1. thortveitite-type indium disilicate, N_O defect (site 2 of 3), 4.76% N doping: HSE06@PBE (remark: doubtful) theoretical largest gap near EF 2.453 eV
2. Hf3Se5S, sheet: r2SCAN meta-GGA electron affinity (EA) 4.93 eV
3. Ag2O3 (Fdd2), (010) surface, 12.8 Å film: DFT (PBEsol) electron affinity (EA) 6.44 eV
4. rhodium dioxide (P42/mnm): r²SCAN+rVV10 density of states within about 0.2 eV of the Fermi energy 0.616 states/eV per atom
5. ZrSiC2 (R3m), (11-20) surface, 4.9 Å film: DFT (PBE) (remark: doubtful: it includes the strain energy of another functional's geometry) surface formation energy 1.65 J/m2
6. rutile titania, (110) slab, 16.2 Å thick film: DFT (PBEsol) surface formation energy 0.70 J/m2 [observed: TiO2 (rutile, P42/mnm): mean surface energy = 2.2 J/m² (calorimetry)]
7. Ti3O (P-31c): r2SCAN meta-GGA length of lattice vector a 5.133 Å, lattice parameter c 9.466 Å [observed: a = 5.141, c = 9.533 Å (298 K)]
8. Sn3HfO8 (C2): MACE-MPA-0 (machine-learned potential) cell volume per atom 25.2 A^3/atom
9. W2MoGe2Si4 (Imm2), (110) surface, 9.3 Å film: DFT (PBE) avg. NN distance rNN 2.552 Å, slab thickness d between the centres of the outermost atoms 8.568 Å, shortest interatomic distance 2.503 Å
10. TiSn2S3Se3 (R3): r²SCAN+D3(BJ) (remark: doubtful: the gap is so narrow that the bands may be inverted) electron effective mass 0.55 m_e
11. Cu3Ni (Pmmm), (110) slab, 4.1 Å thick film: DFT (PBEsol) avg. NN distance rNN 2.435 Å, slab thickness d between the centres of the outermost atoms 2.074 Å, shortest interatomic distance 2.340 Å
12. Al2Sc2YN5 (Immm): PET-MAD-S 1.6 (machine-learned potential) highest Γ-point phonon frequency of the simulation cell 751.8 cm⁻¹
13. Li2Si2O5 (P2), V substituting for Si, 1 in 8: DFT (PBE) energy of substitution 1.80 eV
14. Zn6Se2STe3 (P31m): r²SCAN+D4 (remark: doubtful: it includes the strain energy of another functional's geometry) formation energy referenced to the P3m1 phases of Zn2SeTe and Zn2STe -1.232 meV per atom
15. NiCoGeSi (Pmm2): PET-OMat-S (machine-learned potential) (remark: doubtful: it relaxed to a cell whose proportions differ from the given one's by over 8%) bulk elastic modulus 164 GPa
16. NbW2S6 (Cm), sheet, 2 layers: PBE+D3(BJ) cleavage energy 0.63 J/m2
17. CsCl-type CdAg: DFT (PBEsol) cell volume per atom 18.2 A^3/atom [observed: volume = 18.46 Å³/atom (diffraction)]
18. lithium iron arsenide (P4/nmm), Va_Fe^0 defect, supercell of 24 atoms: WC density of states within about 0.4 eV of the Fermi energy 0.612 states/eV per atom, spin polarization near EF -21.35 %, total spin moment per cell 2.852 Bohr magnetons, largest local magnetic moment (spin contribution) 1.228 Bohr magnetons
19. nickel monoboride (Cmcm): DFT (PBE) density of states within about 0.2 eV of the Fermi energy 0.283 states/eV per atom, average vF 4.833 10⁵ m/s
20. calcium hexaboride (Pm-3m): DFT-LDA (remark: doubtful: it includes the strain energy of another functional's geometry) ΔEf -0.39 eV/atom [observed: formation enthalpy = -28.6 kcal/mol (298 K)]
21. SnHfS2Se2 (Pm), nanosheet, thickness 1 layer: HSE06 hybrid DFT theoretical minimum direct energy gap 1.184 eV
22. MoWS2Se2 (P3m1), Cl_Se defect (site 1 of 4), 8.33% Cl doping: PBE+D3(BJ) (remark: doubtful) total spin moment per cell 0.076 Bohr magnetons, largest local magnetic moment (spin contribution) 0.011 Bohr magnetons
23. ordered W0.5Mo0.5S2 (Cm), nanosheet, thickness 1 layer: HSE06@PBE theoretical Eg 2.36 eV [observed: W0.5Mo0.5S2 (alloy, P63/mmc): optical gap = 1.87 eV (1 layer, reflectance contrast at room temperature)]
24. InHf3N4 (Pm-3m), O_N defect (next to 6 Hf), 1/16 substitution: r2SCAN meta-GGA density of states within about 0.4 eV of the Fermi energy 0.238 states/eV per atom
25. GaAl2In3N6 (C2/m): DFT-LDA directionally averaged hole effective mass (harmonic mean) 0.586 m_e
26. CuInGeS4 (I-4), neutral Cu-on-Ge antisite, 35-atom cell, from the pure elements: SevenNet-l3i5+D3(BJ) (machine-learned potential) defect formation energy 2.17 eV
27. FeCo (P-6m2), (11-20) slab, 6.1 Å thick film: DFT (PBEsol) density of states within about 0.2 eV of the Fermi energy 1.099 states/eV per atom, spin polarization near EF -63.73 %
28. calcium diazenide (I4/mmm), (100) slab, 7.1 Å thick film: r²SCAN+D4 density of states within about 0.2 eV of the Fermi energy 0.391 states/eV per atom
29. ordered Ta0.5Nb0.5P (Imm2), Va_Ta^0 defect, supercell of 36 atoms: DFT (PBE) theoretical energy gap between occupied and unoccupied states 0.000 eV
30. Si4GeC3 (P-43m), Ge_Si^0 defect, supercell of 32 atoms: DFT (PBEsol) mean radial shift ⟨Δr⟩ of the defect's first neighbours (negative if inward) 0.077 Å, largest atomic shift in the host crystal 0.084 Å
31. ZrTi2HfS8 (P2/m): PBE+D3(BJ) average distance d_avg from Hf to the 6 nearest atoms 2.520 Å, average distance d_avg from Ti to the 6 nearest atoms 2.440 Å
32. SnHfS4 (Imma), Br_S defect (next to 2 Hf and 1 Sn), 1/16 substitution: SCAN theoretical largest gap near EF 0.734 eV, theoretical energy gap between occupied and unoccupied states 0.000 eV